Simulation summary

Within HSEsol, A15 trimolybdenum silicide in #223 is found to have a volume of 14 Å³/atom. In the lab, it shows a volume of 14.58 Å³/atom (diffraction).

Cr in Im-3m was studied in BEEF-vdW, where its volume equals 12 Å³/atom. As measured, it has a volume of 11.99 Å³/atom (diffraction).

monazite neodymium orthophosphate was studied in HSEsol, where its elastic stiffness constant C33 equals 210 GPa, its elastic stiffness constant C44 equals 60.4 GPa and its elastic stiffness constant C66 equals 56.7 GPa.

Within r2SCAN+rVV10, TaMn2 in P63/mmc is found to have an E_form of -0.1 eV atom⁻¹. Experiment gives it a formation enthalpy of -43.51 kJ/mol (C14 Laves, MgZn2-type, high-temperature direct synthesis calorimetry).